Simulation summary

| Crystal | Symmetry | Case | Method | Remark | Result | observed |
|---|---|---|---|---|---|---|
| Rb6Ir3CoO12 | R-3 | - | r2SCAN | - | largest spin moment on one atom 1.070 μB | - |
| S1 Se1 Zn2 | R3m | - | vdW-DF-cx | - | calculated band gap 1.59 eV | - |
| Bi1 Fe2 O6 Sc1 | R3 | - | RPBE | - | volume 12.3 Å³/atom | - |
| Ge1 Ni8 Si7 | Cm | - | BLYP | - | density of states within about 0.4 eV of the Fermi level 0.287 states/eV per atom | - |
| I2 Mn1 O7 | Cmcm | - | r2SCAN | - | magnetic moment 0.30 μB/atom | - |
| Cr1 Ni2 O6 V1 | P21/m | - | PBE+U | - | volume 9.8 Å³/atom | - |
| Co6 Fe5 Ti1 | P2/m | +0.75% shear strain between [001] and [010] | LDA | doubtful | density of states within about 0.4 eV of the Fermi level 1.071 states/eV per atom; spin polarisation near the Fermi level -49.08 % | - |
| Al2 As1 P1 | R3m | - | PBEsol | - | volume 22.0 Å³/atom | - |
| Cu7 In1 O4 | C2/m | - | PBE | - | lattice constant a 6.435 Å; lattice constant b 6.066 Å; lattice constant c 9.217 Å; density 5.832 g/cm³; mean distance to the nearest neighbour 1.912 Å; β of the conventional cell 99.22 ° | - |
| C1 P5 Zr6 | C2/m | - | PBEsol | - | formation energy -1.32 eV/atom | - |
| molybdenum disulfide (MoS2) | - | two-dimensional (2D) nanosheet, +4.5% biaxial strain in its plane | revTPSS | without LO-TO splitting | highest zone-center phonon 448 cm-1 | - |
| ScTaO4 | P21/c | - | PBE | - | calculated band gap 3.70 eV | - |
| HfNbTi2O8 | Cm | -1.6% biaxial strain in the (100) plane | PBEsol | - | longest distance from Hf to its first shell of neighbours 2.231 Å; strain normal to the (100) plane 2.026 % | - |
| zinc-blende mercury selenide | F-43m | - | r²SCAN+SOC | - | volume 29.2 Å³/atom | volume 28.15 Å³/atom (diffraction) |
| Hf1 O8 Sn3 | C2/m | +1.6% biaxial strain in the (001) plane | HSE06@PBE | - | calculated smallest direct gap 3.551 eV | - |
| Cd2 Hf1 O6 Sn1 | C2/m | - | LDA | - | formation energy -2.23 eV/atom | - |